First-principles data

formula	space group	case	functional	average volume per atom [Å³/atom]	experiment
titanium nickel silicide Ti7NiSi8	#6	(001) plane strained biaxially by -1.5%	DFT-PBE	14	-
NbW2MoS8	P-6m2	-	r2SCAN+rVV10	18	-
manganese germanide Mn3Ge	#194	-	MACE-MPA-0 (machine-learned potential)	12	-
disilicon dinitride oxide (Si2N2O)	#36	(001) plane strained biaxially by +3%	DFT (LDA)	12	unstrained Si2N2O (Cmc21): volume = 11.81 Å³/atom (diffraction)
lithium vanadium oxide LiVO2	#166	-2% uniaxial deformation along [0001]	PET-OMAD-S (machine-learned potential)	8	-
In2O6SiZn	#148	-	DFT-PBEsol	11	-
BiPd	Cmc21	+0.5% biaxial strain in the (001) plane	PET-OMAD-S (machine-learned potential)	21	unstrained BiPd (Cmc21): volume = 20.90 Å³/atom (diffraction)
S5Se2Zn7	#119	-	DFT-PBEsol	20	-
HfNbCN	P3m1	-	DFT-PBEsol	11	-
Ge2Si	#156	+0.75% uniaxial deformation along [11-20]	DFT-PBEsol	22	-
barium sulfide Ba2S3	#109	-	DFT-PBE	30	-
AsO7SbZn2	#12	-	DFT-PBEsol	13	-
Ga2In2SSe3	#156	(0001) plane strained biaxially by -1.5%	DFT (LDA)	25	-
CuGaSSe	P3m1	-0.75% uniaxial strain along [0001]	DFT-PBE	22	-
zirconium molybdenum nitride ZrMoN2	#164	+2% uniaxial deformation along [0001]	DFT-PBEsol	11	-
bismuth indium gallium oxide Bi2InGaO6	#187	under 4.5 GPa	DFT-PBEsol	14	-
rutile germanium(IV) oxide	-	-	MACE-MPA-0 (machine-learned potential)	10	volume = 9.22 Å³/atom (diffraction)
Ti-Al compound TiAl2	#65	-	EAM (force field)	17	volume = 16.09 Å³/atom (diffraction)
indium lithium oxide InLiO	#123	-	DFT (LDA)	13	-
magnesium zinc selenide MgZnSe2	#156	+2.25% uniaxial deformation along [0001]	DFT-PBE	25	-
TiRuO3	R3c	-	DFT-PBE	10	-
Fe-Pd-Ni-Pt compound FePdNiPt	#123	(001) plane strained biaxially by -1.2%	EAM (force field)	13	-
scandium gallium oxide ScGa3O6	#146	+2.25% uniaxial deformation along [11-20]	GFN1-xTB (tight binding)	10	-
Ge2ScGaTe5	P3m1	at 3 GPa	rVV10	27	-